CoPd3 (C2/c) | GGA-PBEsol | volume 13.7 Å3/atom
Ti2CaBaO6 (P4/mmm), P4/mmm ordering, 67% unlike pairs | GGA-PBEsol | volume 11.9 Å3/atom
Cd5S4Se (I-4m2) | Stillinger-Weber (force field) | volume 25.4 Å3/atom
GaScSb2 (P3m1) | PET-OMAD-S (machine-learned potential) | volume 31.4 Å3/atom
InZr2C MAX phase, -3% (0001) biaxial strain | GGA-PBEsol | volume 17.1 Å3/atom
Janus SnSSe (P3m1), -0.5% biaxial strain in the (0001) plane | PBE+D3(BJ) | volume 23.9 Å3/atom
InGa3O6 (R3) | GGA-PBE | volume 10.8 Å3/atom
RuSbS (P2_1/c), +0.75% [010] uniaxial strain | PET-MAD-S 1.6 (machine-learned potential) | volume 18.6 Å3/atom
TaGaC2 (P6_3mc) | r²SCAN+rVV10 | volume 13.3 Å3/atom
bismuth scandate (P4mm) | DFT-LDA | volume 13.8 Å3/atom; vs expt.: BiScO3 (C2): volume = 13.73 Å³/atom (diffraction)
Sc4Se3Te3 (C2) | GGA-PBEsol | volume 25.3 Å3/atom
AlB3N4 (Pmm2) | PBE+D3(BJ) | volume 10.3 Å3/atom
Y3InO (Pm-3m) | GGA-PBEsol | volume 21.0 Å3/atom
WGeO4 (Pnna) | r²SCAN+rVV10 | volume 12.9 Å3/atom
CuInSe2 (P-4m2) | optB88-vdW | volume 26.1 Å3/atom; vs expt.: CuInSe2 (I-42d): volume = 24.30 Å³/atom (293 K, diffraction)
In2GaAlO6 (R3) | GGA-PBEsol | volume 10.6 Å3/atom
SnZnPt6 (P4/mmm), +1.2% [001] uniaxial strain | PET-OMat-S (machine-learned potential) | volume 16.0 Å3/atom
In3La5 (P6_3/mcm) | PBE+D3(BJ) (remark: doubtful: it relaxed to a cell whose proportions differ from the given one's by over 8%) | volume 32.7 Å3/atom
Ga3InS4 (P3m1), -1% (0001) biaxial strain | rev-vdW-DF2 | volume 22.6 Å3/atom
LuSiGeNbO8 (I-4m2), P = 4 GPa | PET-OMAD-S (machine-learned potential) | volume 11.1 Å3/atom
In2CaSi2 (P4mm) | PET-MAD-S 1.6 (machine-learned potential) | volume 28.2 Å3/atom
K4AsI (I4/mmm) | PET-OMAD-S (machine-learned potential) | volume 42.7 Å3/atom
Ni3Au2Cd3 (Pmmm) | GGA-PBE | volume 16.0 Å3/atom
brownmillerite Sr2In2O5 (Ima2), -0.8% uniaxial strain along [100] | GGA-PBEsol | volume 15.5 Å3/atom; vs expt.: unstrained Sr2In2O5 (Ima2): volume = 15.46 Å³/atom (diffraction)
ideal β-cristobalite GeO2 (Fd-3m) | GGA-PBE | volume 22.0 Å3/atom; vs expt.: GeO2 (P42/mnm): volume = 9.26 Å³/atom (diffraction)
TiZrSe4 (P4/mmm) | PET-OMat-S (machine-learned potential) | volume 22.6 Å3/atom; vs expt.: TiZrSe4 (P2/m): volume = 23.13 Å³/atom (diffraction)
HfSi2N4 (P21/m) | GGA-PBEsol | volume 12.2 Å3/atom
Hf2CN (R-3m), -3% (0001) biaxial strain | GGA-PBEsol | volume 11.3 Å3/atom
Ni2Co2GeSi3 (Pm), -4.5% (100) biaxial strain | GGA-PBEsol | volume 11.4 Å3/atom
half-Heusler titanium cobalt antimonide | GGA-PBE | volume 17.0 Å3/atom
ZnCdSSe (P3m1), -0.75% (0001) biaxial strain | r²SCAN | volume 23.8 Å3/atom
Sn4Se3S (Pm-3m) | GGA-PBEsol | volume 25.5 Å3/atom